First-principles data

rhombohedral YOH [R-3m] / HSE06 / formation energy per atom: -2.41 eV per atom
RhAs [P63/mmc] / LDA / volume per atom: 15.7 Å³/atom [experiment: RhAs (Pnma): volume = 15.09 Å³/atom (diffraction)]
chalcopyrite AgGaS2 [I-42d], ε_biax = +1.5% in the (110) plane / DD-r2SCANH / theoretical Eg^dir: 2.526 eV [experiment: unstrained AgGaS2 (I-42d): band gap = 2.7 eV (77 K, photoluminescence excitation)]
tetragonal SiS2 [I-42d] / HSEsol / theoretical electronic band gap: 4.10 eV
GeSi5C6 [P3m1], on the lattice of SnSi5C6 / r2SCAN / nearest-neighbor distance averaged over all atoms: 1.932 Å / average distance from the Ge site to its 4 nearest neighbors: 1.980 Å
monoclinic Zr2PSe2 [C2/m] / r2SCAN+D3(BJ) / volume per atom: 22.2 Å³/atom
trigonal Hg4S2SeTe [P3m1] / LDA (remark: doubtful: it includes the strain energy of another functional's geometry) / formation energy per atom: -0.19 eV per atom
monoclinic ordered In0.5Al0.5N [Cm] / r2SCANh / theoretical Eg^dir: 2.272 eV [experiment: In0.5Al0.5N (alloy, wurtzite, P63mc): optical gap = 2.56 eV (film, sputtered on sapphire, degenerate n-type 10^20-10^21 cm-3, Burstein-Moss shifted)]
InAl5P6 [C222] / r2SCAN / min. optical phonon freq. at Γ (imag. as negative): 95.42 cm^-1 / directionally averaged lattice thermal conductivity κL at room temperature: 33.21 W/m-K / average lattice thermal conductivity of the isotopically pure crystal at room temperature: 33.28 W/m-K
cubic WO2 [Fm-3m] / SevenNet-l3i5 (machine-learned potential) / maximum phonon frequency at Γ (simulation cell): 563.6 cm^-1
trigonal MgZn5Se4Te2 [P31m] / r2SCAN / theoretical electronic band gap: 1.86 eV
InGaAl4P6 [P3m1] / r2SCAN (remark: doubtful) / lattice thermal conductivity in the c direction at room temperature: 16.91 W/m-K
tetragonal AgCuGa2Se4 [I-42m] / PBEsol / formation energy per atom: -0.41 eV per atom
rhombohedral NaFe2IO6 [R3] / MVS / largest atomic spin magnetic moment: 4.007 μ_B
tetragonal V5RhAl2 [P-4m2] / r2SCAN / formation energy per atom: -0.39 eV per atom
MoRu [P-6m2] / r2SCAN / bulk resistivity × MFP, basal plane: 5.530 10⁻¹⁶ Ω m² / product of resistivity and electron mean free path along the c direction: 7.659 10⁻¹⁶ Ω m²
orthorhombic EuNiZnAl2 [Fmm2] / r2SCAN / volume per atom: 18.3 Å³/atom
tetragonal Cu2ZnBr4 [P-42m], at p = 4.5 GPa / HSE06 / lattice parameter a: 5.473 Å / c lattice constant: 5.382 Å / crystal density: 5.275 g/cm^3 / nearest-neighbor distance averaged over all atoms: 2.401 Å / min. Br–1NN distance: 2.396 Å / maximum first-shell bond length around bromine: 2.411 Å
monoclinic Ba2CaMgZn2Se6 [C2/m] / r2SCAN / volume per atom: 26.5 Å³/atom
Hg3S2Se [C2/c], on the lattice of Pb3S2Se / PBEsol (remark: without LO-TO splitting) / highest phonon wavenumber at q = 0 (without LO–TO splitting): 309 cm^-1
orthorhombic La2Ag2ZnHgGa4 [C222] / PBEsol / formation energy per atom: -0.50 eV per atom
tetragonal RbNa2NbO4 [I-42m] / LDA (remark: doubtful: it includes the strain energy of another functional's geometry) / formation energy per atom: -2.39 eV per atom
rhombohedral Pb3ZnS2Te2 [R3m] / LDA / theoretical Eg^dir: 0.880 eV
rhombohedral Mg3CdTe3S [R3m] / r2SCAN / CBM effective mass: 0.21 m_e
Y2In2Se [R-3m] / r2SCAN / product of resistivity and electron mean free path along the c direction: 25.73 10⁻¹⁶ Ω m²
hexagonal Ti2PdAgAl2 [P-6m2] / PBEsol+SOC (remark: doubtful: it includes the strain energy of another functional's geometry) / formation energy per atom: -0.44 eV per atom
orthorhombic Hf2ZrTi3Nb3Ga3 [Cmm2] / r2SCAN / formation energy per atom: -0.28 eV per atom
trigonal CaLaPd2Sb2 [P-3m1], lattice fixed to that of BaLaPd2Sb2 / PBEsol+U / density of electronic states g(E) within roughly 0.2 eV on either side of the Fermi level: 0.296 states/eV per atom
orthorhombic Al4P2AsSb [Pmm2], at p = 1.5 GPa / r2SCAN / maximum first-shell bond length around arsenic: 2.445 Å / ΔV/V0: -1.870 %
zinc-blende CdTe [F-43m], +1.6% axial strain along [110] at fixed cross-section / MS2 / theoretical Eg^dir: 0.929 eV [experiment: unstrained CdTe (F-43m): band gap = 1.5 eV (bulk)]
trigonal ScIn2N3 [P3m1], ε_biax = +2% in the (0001) plane / DD-RSH-CAM / theoretical electronic band gap: 1.43 eV
monoclinic SrS4 [P2/m] / r2SCAN / crystal density: 2.854 g/cm^3 / nearest-neighbor distance averaged over all atoms: 2.241 Å / lattice parameter a: 3.938 Å / b: 4.137 Å / c lattice constant: 7.834 Å / mean distance between the S site and its first-shell neighbors: 2.040 Å